KLi3Fe(C2O4)3 in #167; r2SCAN+U (remark: the magnetic order is undecided); max. atomic moment: 3.50 μ_B; net magnetization: 0.17 T; energy advantage of parallel spin alignment over the best alternative arrangement: 0.0 meV per magnetic atom
tantalum disulfide in #187; rev-vdW-DF2; volume per atom: 19 Å³ per atom; vs measured: TaS2 (Fmm2): volume = 35.06 Å³/atom (diffraction)
SrRhAl4Si2(102) surface in #123; r2SCAN; work function φ: 4.1 eV
InGa2AlO6 in #15, start: r²SCAN; GW (G0W0 from r2SCAN); calculated band gap: 4.7 eV
monoclinic cupric oxide in #15; r2SCAN+U; density ρ: 6.22 g cm⁻³; E_compound − E_competing phases: 9 meV per atom; vs measured: density = 6.4 g/cm³ (tenorite)
SnW7Si16O48 in #5; r2SCAN+U; density ρ: 4.91 g cm⁻³; E_compound − E_competing phases: 80 meV per atom
Na3Ca3AlP4 in #186; GW (G0W0 from r2SCAN); calculated band gap: 2.3 eV
Ti8O13 in #148; r2SCANh; volume per atom: 11 Å³ per atom
GaAlAsP in #160, point defect V(Al); the study of a defect (r2SCAN, against HSE06's band edges); defect formation energy for a midgap Fermi level, minimized over the allowed atomic chemical potentials: 2.79 eV
Zr6C3O2 in C2/m, (001) surface; BEEF-vdW, on RPBE's structures; H adsorption energy (BEEF-vdW): -1.22 eV
Hg4TeSeS2 in #121; r2SCAN+rVV10; density ρ: 7.79 g cm⁻³; E_compound − E_competing phases: 45 meV per atom; atomization energy per atom: 1.97 eV atom⁻¹; density of states at the Fermi level: 0.01 per eV per atom
neodymium vanadate in #141; r2SCAN; volume per atom: 15 Å³ per atom; vs measured: volume = 14.39 Å³/atom (diffraction)
RbKTeO4 in #40; HSE06; calculated smallest valence-to-conduction band separation at the same k-point: 4.72 eV; calculated energy gap including spin-orbit interaction: 4.70 eV
Mg2SnGeN4 in Pmn21; r2SCAN+rVV10; ΔHf: -0.7 eV atom⁻¹
La7HoAg8O16 in P-1; r2SCANh (remark: 4f levels left out); calculated band gap: 4.0 eV
Gd11ScAl20O48 in #22; HSE06; calculated band gap: 5.9 eV
orthorhombic yttrium chromite(121) surface; r2SCAN+U+rVV10; depth of the conduction band minimum below the vacuum level in semilocal DFT: 2.84 eV; E_vac − E_VBM (semilocal DFT): 5.84 eV
MnCu3Si8P12 in #1; HSEsol; density ρ: 3.25 g cm⁻³; E_compound − E_competing phases: 38 meV per atom
half-Heusler NbCoSn(210) surface, non-spin-polarized; r2SCAN; E_surf: 2.5 J/m2
Sc8Te in #139; r2SCAN+rVV10; bulk modulus B0: 60 GPa
YIn2S4 in #166; r2SCAN+rVV10; ΔHf: -1.2 eV atom⁻¹
BaCdPF(102) surface in #129; band alignment in G0W0 (on r2SCAN's bands); quasiparticle ionisation energy (IE) from G_0W_0: 4.37 eV; G0W0 electron affinity of the most stable surface: 2.25 eV
Ba2Cd(BO3)2 in #12; r2SCAN; ΔHf: -2.7 eV atom⁻¹
ScTi4N6(001) surface in #63; r2SCAN; E_surf: 1.7 J/m2
CaCu9Si2(112) surface in #141; r2SCAN; E_surf: 1.5 J/m2
MgHf2N in #63; r2SCAN; net magnetic moment μ: 0.0 Bohr magnetons per atom
HfZr3(40-41) surface in #191, slab: large; BEEF-vdW, on RPBE's structures; H adsorption energy (BEEF-vdW): -0.74 eV
Y4ScN4 in I4/m; r2SCAN; elongation of the Wulff shape: 1; flatness of the Wulff construction: 1.05; relative area of the most exposed facet family in the Wulff construction: 60 %; average surface energy of the equilibrium crystal shape: 1.16 J/m2; formation energy E_f of 5 nm NPs: -1.563 eV atom⁻¹; Wulff shape sphericity Ψ: 0.84
Y2ZrO5 in #14; a fit to the RPA's screening (on r2SCAN's bands); screening parameter: 1.42 Å⁻¹
Zr4GeN2 in #63; r2SCAN; density ρ: 7.09 g cm⁻³; E_compound − E_competing phases: 71 meV per atom; atomization energy per atom: 6.59 eV atom⁻¹; density of states at the Fermi level: 0.40 per eV per atom
Al2MoO6 in #136; HSE06; net magnetic moment μ: 0.0 Bohr magnetons per atom
Pr3TlN in #221; r2SCAN (remark: 4f moments left out); net magnetic moment μ: 0.0 Bohr magnetons per atom